Calculated properties

Measurements on CaAl2Si2 (P-3m1) find a volume of 21.11 Å³/atom (diffraction). We ran SCAN on CaAl2Si2 (P-3m1, trigonal) and found that its cell volume per atom is 20.9 Å^3/atom. We ran MACE-MPA-0 (machine-learned potential) on Mn2GaAlIn2 (P4mm, tetragonal) (remark: not the ground state) and found that its bulk elastic modulus is 64 GPa. We ran PBE+D3(BJ) on ReSSe (P-6m2, hexagonal) and found that its a is 3.176 angstrom, its cell parameter along the c axis is 12.32 angstrom, its calculated density is 9.169 g cm⁻³ and its ⟨dNN⟩ is 2.466 angstrom. We ran PBEsol on HfTi2VO8 (Pmmm, orthorhombic) (+2% axial strain along [001] at fixed cross-section) and found that its calculated Eg is 0.00 eV.